Calculated properties

Ag₁₆Hg₇Ge₈NbO₃₂ (P1)
functional: r2SCAN meta-GGA
formation energy: -0.9 eV per atom

Sc₄Si₂N(011) (Immm), slab: large
functional: the study of adsorption in BEEF-vdW (on RPBE's structures)
BEEF-vdW ensemble uncertainty in the O adsorption energy: 0.41 eV

SbAsSe₃ (Pnma), Zr substituting for As
functional: a hydrogen-like model (on r²SCAN+rVV10's band mass)
remark: a hydrogen-like estimate
E_C − E_D (HSE06): 0.00 eV
depth of the deepest CTL from the closest band edge (HSE06 hybrid functional): 0.00 eV

AgCu₇P₈N₁₆ (I4̄)
functional: DFT (PBEsol)
shear modulus: 99 GPa
E: 258 GPa

Hf₂CoCuSn₂(101̄2) (P3m1), no spin
functional: r2SCAN meta-GGA
surface energy: 1.7 J/m²

K₇Ca₈Bi₈CuCl₄₈ (P1)
functional: HSEsol
cell volume per atom: 32 Å^3/atom

LaSnO (P4/nmm)
functional: r2SCAN meta-GGA
crystal elongation from the Wulff construction: 1.16
flatness of the equilibrium crystal shape: 1
Wulff-averaged surface energy: 0.67 J/m²
formation energy of a 5-nanometer particle: -2.186 eV per atom
sphericity of the equilibrium crystal shape: 0.92
relative area of the {001} form in the equilibrium morphology: 0.0 %

SrAg₂SiSe₄ (I222)
functional: an optimally tuned hybrid with spin-orbit coupling
computed band-gap energy: 1.5 eV

Ta18PdGe11 (C2)
functional: r2SCAN meta-GGA
K_0: 209 GPa

BaAg2S2 (P-3m1)
functional: r2SCAN meta-GGA
shear modulus: 20 GPa
E: 53 GPa

Co₄Ni₃ (P6₃/m)
functional: DFT (PBEsol)
K_0: 239 GPa

Hf₂C(011̄2) (P3̄m1)
functional: r2SCAN meta-GGA
surface energy: 2.0 J/m²

InAl₂P₃ (Cc), interstitial O
functional: the study of a defect (r²SCAN, against HSE06's band edges)
mid-gap defect formation energy in the most favourable chemical-potential limit: 2.32 eV
ΔE_f of the interstitial (E_F at mid-gap, μ of the pure element): -2.20 eV

ScWB3 (Cmcm), (131) surface
functional: r2SCAN meta-GGA
surface energy: 2.6 J/m²

ScCuIn2 (Cmcm)
functional: r2SCAN meta-GGA
Wulff-averaged surface energy: 0.94 J/m²
dominant facet family's share of the equilibrium crystal shape (ECS) area: 26 %
flatness of the equilibrium crystal shape: 1.16
crystal elongation from the Wulff construction: 1.07
sphericity of the equilibrium crystal shape: 0.94
formation energy of a 5-nanometer particle: -0.181 eV per atom

Ge₄SeS₃ (P1̄), Ag substituting for Ge
functional: r²SCAN+rVV10, against HSE06's band edges
deepest defect level measured from the nearest band edge: 0.13 eV
defect luminescence band maximum: 1.04 eV
classical capture barrier: 0.74 eV

SnSe15O32 (Cm)
functional: r2SCAN meta-GGA
high-frequency dielectric constant ε_∞ (r2SCAN): 3.94

tin selenohypodiphosphate (P2₁/c)
functional: HSE06 with spin-orbit coupling where it matters, averaged at 300 K, over all directions
direction-averaged hole mass from HSE06: 0.74 m₀

Cu₂ZnSiTe₂S₂ (P1)
functional: HSE06+D3
computed band-gap energy: 2.2 eV

Cu₂HgSiTe₃Se (Cm)
functional: r2SCAN meta-GGA
formation energy: -0.2 eV per atom

antiperovskite Eu₃PbO
functional: r2SCAN meta-GGA
maximum on-site magnetic moment: 6.69 Bohr magnetons
saturation magnetization: 1.92 T
absolute DOS spin polarization at E_F: 96 %
min(E_non-FM) − E_FM: 22 meV per magnetic atom

Mn₃Pt (P6₃/mmc)
functional: r2SCAN meta-GGA
cell volume per atom: 15 Å^3/atom
measured: Mn3Pt (Pm-3m): volume 14.08 Å³/atom (diffraction)

Nd₃Ag₄Sn₄(011) (Immm)
functional: r2SCAN meta-GGA
work function Φ: 3.8 eV

Ca₂Pt₂Sn₃ (Cmcm)
functional: r²SCAN+rVV10
mass per unit volume: 8.47 g/cm³
E_hull (compound itself excluded from the hull): 149 meV/atom
cohesive energy: 4.60 eV per atom
density of states at the Fermi energy: 0.33 per eV per atom